Calculated properties

Task: estimate the DFT-PBEsol result for trigonal NiAgCu2Al6 in P3m1 (remark: without LO-TO splitting).
Answer: highest Γ-point phonon frequency 369 cm⁻¹

Q: What does DFT (LDA) give for C10H7P3 in P-1?
A: The effective mass of electrons is 1.30 mₑ.

Task: estimate the DFT-PBEsol result for Ga3SbAs4 in P3m1 (on the lattice of Ga3AlAs4).
Answer: density of states within about 0.2 eV of the Fermi energy 0.360 states/eV per atom

Q: What does PET-OMat-S (machine-learned potential) give for tetragonal V3Nb2Al in P4/mmm?
A: The bulk modulus B_0 is 153 GPa.

Q: What does r²SCAN-L give for CaO4 in P2/m?
A: The density of states within about 0.2 eV of the Fermi energy is 0.947 states/eV per atom.

Q: What does DFT-PBEsol give for tetragonal BaLa2FeS5 in I4/mcm (no spin)?
A: The relative energy vs. the run started from ferromagnetic order is 755.1 meV per Fe atom.

Task: estimate the OFR2 result for tetragonal MnFe5Cd4 in P4/mmm.
Answer: magnetization M 1.28 Bohr magnetons per atom

Q: What does PET-MAD-S 1.6 (machine-learned potential) give for famatinite Cu3SbS4?
A: The atomic volume is 19.4 Å3/atom.
Experiment gives it a volume of 19.49 Å³/atom (diffraction).

Q: What does DFT-PBEsol give for chalcopyrite zinc silicon arsenide (-3.6% biaxial strain in the (110) plane)?
A: The E_strain is 28.55 meV/atom and the average in-plane stress (σ_xx + σ_yy)/2 (tensile > 0) is -5.960 GPa.

Task: estimate the PET-OMat-S (machine-learned potential) result for MnS in Fm-3m (remark: not the ground state).
Answer: bulk modulus B_0 62 GPa
In the lab, MnS (Fm-3m) shows a bulk modulus of 72 GPa (alabandite, powder, isothermal, static compression).

Q: What does DFT-PBEsol give for monoclinic Cu4PbSiS4Se2 in Cm?
A: The atomic volume is 19.8 Å3/atom.

Task: estimate the SevenNet-0 (machine-learned potential) result for tetragonal CeLaCd3Pb3 in P-4m2.
Answer: bulk modulus B_0 52 GPa